First-principles data

At the DFT (LDA) level, the alpha-Ga₂O₃(0001) surface (4.5 Å thick film) shows an ionization potential of 6.6 eV.

At the HSE06+D4 level, rhombohedral Hg₄S₅Zn in R3m shows a calculated band-gap energy of 0.6 eV.

At the DFT-PBEsol level, orthorhombic AsCa₃N in Pnma shows an a-axis length of 6.659 Å, a cell parameter along the b axis of 9.460 Å, a cell length c of 6.659 Å, a crystallographic density Dx of 3.312 g cm⁻³, an average nearest-neighbor distance of 2.513 Å and a smallest interatomic separation of 2.377 Å. When it is measured, a = 6.72, b = 9.534, c = 6.725 Å (powder diffraction, on the paper's own axes).

According to PW91, the monoclinic Al₃As₂Ga₂Sb₃(010) surface in Cm (4.3 Å thick film) (remark: doubtful: it includes the strain energy of another functional's geometry) has a γ_surf of 0.5 J/m².

At the r²SCAN+rVV10 level, a two-dimensional structure of brucite-type CoH₂O₂ (3-layer stack) shows an E_vac − EF of 1.9 eV.

According to PBE+D3, the monoclinic GeN₄Si₂(010) surface in P2₁/m (5.9 Å thick film) has an electron affinity (EA) of 4.6 eV.

At the DFT-PBEsol level, the orthorhombic CdCoF₄(010) surface in Cmmm (3.5 Å thick film) shows a maximum spin magnetic moment on a single atom of 2.722 μB.

According to DFT-PBE, monoclinic Ge₂LiN₆NaSi₂ in Cm has a harmonic mean of the directional hole effective masses of 1.625 m_0, a G_VRH of 93.14 GPa, an E_VRH of 231.0 GPa, a highest Γ-point phonon frequency of the simulation cell of 988.1 cm⁻¹, a formation energy referenced to the Cm phases of NaGeSiN₃ and LiGeSiN₃ of 32.32 meV/atom and a VRH Poisson's ratio of 0.240.

According to PET-OMAD-S (machine-learned potential), cubic B₁₂LaLu in Fm3̄m has a volume per atom of 10 Å³/atom.

According to DFT (LDA), a (100)-oriented slab of IrRh₅ (slab thickness ca. 13 Å, Miller indices {111} in the underlying cubic lattice, Co substitution at the outermost Rh positions) has an E_vac − EF of 5.1 eV.

According to DFT-PBEsol, the monoclinic O₂Zr(010) surface in P2₁/c (5.2 Å thick film) has an average nearest-neighbor distance of 1.977 Å, a separation of the film's two opposite outermost atomic planes of 4.150 Å and a smallest interatomic separation of 1.928 Å.

At the DFT-PBE level, N_O (site 2 of 3) in triclinic AlMnO₃ in P1̄ (site fraction 1/18) shows a substitution energy of 3.7 eV.